NaCl-type lanthanum monoantimonide, +2% (001) biaxial strain by GGA-PBE => D_calc 5.962 g cm⁻³, mean nearest-neighbour distance 3.257 Å, shortest Sb–neighbor distance in the first coordination shell 3.257 Å, largest Sb–ligand distance in the first coordination shell 3.338 Å, strain along the (001) plane normal -0.473 %
defect chalcopyrite zinc gallium telluride by GGA-PBEsol => D_calc 5.734 g cm⁻³, mean nearest-neighbour distance 2.635 Å, lattice parameter a 5.930 Å, cell length c 11.78 Å, ⟨d⟩ from the Te site to its 3 NNs 2.638 Å; vs observed: density = 5.67 g/cm³ (defect chalcopyrite, structure assignment uncertain), a = 5.937, c = 11.87 Å (defect chalcopyrite, 298 K, structure assignment uncertain)
trigonal rubidium hexafluoroplatinate(IV) [No. 164] by GGA-PBE => D_calc 4.971 g cm⁻³, mean nearest-neighbour distance 2.213 Å, lattice parameter a 6.092 Å, cell length c 4.989 Å, ⟨d⟩ from the Pt site to its 6 NNs 1.969 Å; vs observed: a = 5.96, c = 4.83 Å (trigonal)
triclinic Ge2BiSbTe5 [No. 1], P1-type order, 33% pairs of dissimilar atoms by GGA-PBE => D_calc 6.263 g cm⁻³, mean nearest-neighbour distance 2.865 Å, lattice parameter a 7.530 Å, lattice parameter b 7.698 Å, cell length c 11.44 Å
cubic elemental iron [No. 225] by GGA-PBEsol (remark: doubtful) => D_calc 9.422 g cm⁻³, mean nearest-neighbour distance 2.405 Å, lattice parameter a 3.402 Å, ⟨d⟩ from the Fe site to its 12 NNs 2.405 Å; vs observed: Fe (Fm-3m): a = 3.577 Å (nanostructure); Fe (alpha, Im-3m): density = 7.874 g/cm³
Fe4N [Pm-3m], -0.5% uniaxial strain along [001] by GGA-PBEsol => D_calc 7.799 g cm⁻³, mean lateral strain ε_lat 0.155 %; vs observed: unstrained Fe4N (roaldite, γ', Pm-3m): density = 7.21 g/cm³
FeS [P4/nmm] by rev-vdW-DF2 => D_calc 4.607 g cm⁻³, mean nearest-neighbour distance 2.165 Å, lattice parameter a 3.572 Å, cell length c 4.967 Å, ⟨d⟩ from the S site to its 4 NNs 2.165 Å; vs observed: density = 4.3 g/cm³ (mackinawite, natural mineral, minor Ni, calculated from X-ray cell), a = 3.68, c = 5.031 Å (PbO structure)
tetragonal SbGa2AlP4 [No. 115] by GGA-PBEsol => D_calc 3.828 g cm⁻³, mean nearest-neighbour distance 2.404 Å, lattice parameter a 3.885 Å, cell length c 11.84 Å, ⟨d⟩ from the Sb site to its 4 NNs 2.704 Å
hexagonal Cu5Cd [No. 191] by r²SCAN => D_calc 8.638 g cm⁻³, mean nearest-neighbour distance 2.498 Å, lattice parameter a 4.832 Å, cell length c 4.089 Å, ⟨d⟩ from the Cd site to its 18 NNs 3.040 Å
monoclinic Ga2YBN4 [No. 6] by GGA-PBE => D_calc 5.345 g cm⁻³, mean nearest-neighbour distance 1.816 Å, lattice parameter a 4.935 Å, lattice parameter b 3.198 Å, cell length c 5.810 Å, angle between the a and c axes of the conventional cell 90.11 degrees
antifluorite Mg2Sn [Fm-3m] by GGA-PBEsol => D_calc 3.620 g cm⁻³, mean nearest-neighbour distance 2.921 Å, lattice parameter a 6.746 Å, ⟨d⟩ from the Sn site to its 8 NNs 2.921 Å; vs observed: density = 3.59 g/cm³ (antifluorite), a = 6.76 Å (cF12)
tetragonal Al2GaSb3 [No. 119] by GGA-PBEsol => D_calc 4.650 g cm⁻³, mean nearest-neighbour distance 2.662 Å, lattice parameter a 4.353 Å, cell length c 18.43 Å, ⟨d⟩ from the Sb site to its 4 NNs 2.664 Å
InAlSe3 [P63/mmc] by GGA-PBEsol => D_calc 5.226 g cm⁻³, mean nearest-neighbour distance 2.553 Å, lattice parameter a 4.162 Å, cell length c 16.05 Å, mean distance between the Se site and its first-shell neighbors 2.475 Å
orthorhombic Ga2In3Pt3 [No. 25] by GGA-PBEsol => D_calc 11.45 g cm⁻³, mean nearest-neighbour distance 2.636 Å, lattice parameter a 3.573 Å, lattice parameter b 6.989 Å, cell length c 6.209 Å, ⟨d⟩ from the In site to its 12 NNs 3.116 Å
tetragonal Al2LiNaSe4 [No. 123] by GGA-PBE => D_calc 4.215 g cm⁻³, mean nearest-neighbour distance 2.629 Å, lattice parameter a 5.473 Å, cell length c 5.258 Å, ⟨d⟩ from the Al site to its 6 NNs 2.701 Å
cubic TlMgH3 [No. 221], +1% (110) biaxial strain by GGA-PBE => D_calc 5.749 g cm⁻³, mean nearest-neighbour distance 2.192 Å, shortest Tl–neighbor distance in the first coordination shell 2.844 Å, largest Tl–ligand distance in the first coordination shell 2.884 Å, strain along the (110) plane normal -0.421 %
monoclinic HgMg3S3Se [No. 6] by GGA-PBEsol => D_calc 3.873 g cm⁻³, mean nearest-neighbour distance 2.475 Å, lattice parameter a 6.624 Å, lattice parameter b 4.107 Å, cell length c 7.072 Å, angle between the a and c axes of the conventional cell 90.14 degrees
tetragonal lutetium orthotantalate [No. 115] by GGA-PBE => D_calc 10.14 g cm⁻³, mean nearest-neighbour distance 2.079 Å, lattice parameter a 3.570 Å, ⟨d⟩ from the Lu site to its 4 NNs 2.147 Å; vs observed: LuTaO4 (phase not stated): density = 9.75 g/cm³
cubic iron dichloride [No. 225] by rev-vdW-DF2 (remark: not the ground state) => D_calc 3.627 g cm⁻³, mean nearest-neighbour distance 2.661 Å, lattice parameter a 6.145 Å, minimum Fe–neighbor distance d_min 2.661 Å; vs observed: FeCl2 (CdCl2 type, R-3m): density = 3.16 g/cm³ (artificial material)
Sr2NI [R-3m] by GGA-PBEsol => D_calc 5.016 g cm⁻³, mean nearest-neighbour distance 2.833 Å, lattice parameter a 3.964 Å, cell length c 23.07 Å, ⟨d⟩ from the Sr site to its 3 NNs 2.639 Å; vs observed: a = 4.005, c = 23.055 Å (150 K, diffraction)
Zn2HgSTe2 [P3m1] by GGA-PBEsol => D_calc 6.341 g cm⁻³, mean nearest-neighbour distance 2.554 Å, lattice parameter a 4.220 Å, cell length c 10.50 Å, ⟨d⟩ from the Zn site to its 4 NNs 2.567 Å
ilmenite magnesium titanium trioxide by GGA-PBEsol => D_calc 3.912 g cm⁻³, mean nearest-neighbour distance 1.899 Å, lattice parameter a 5.050 Å, cell length c 13.86 Å, ⟨d⟩ from the Ti site to its 6 NNs 1.978 Å; vs observed: density = 4 g/cm³ (hexagonal, approximate), a = 5.054, c = 13.905 Å (geikielite, powder, 298 K, after cooling from 890 C, X-ray diffraction)
Si3As4 [P-43m] by DFT-LDA => D_calc 4.395 g cm⁻³, mean nearest-neighbour distance 2.387 Å, lattice parameter a 5.254 Å, ⟨d⟩ from the Si site to its 4 NNs 2.387 Å
aluminium, relaxed from I4/mmm by GGA-PBE => D_calc 2.726 g cm⁻³, mean nearest-neighbour distance 2.854 Å, lattice parameter a 4.036 Å, minimum Al–neighbor distance d_min 2.854 Å; vs observed: density = 2690 kg/m³ (fcc), a = 4.04 Å (fcc, 298 K)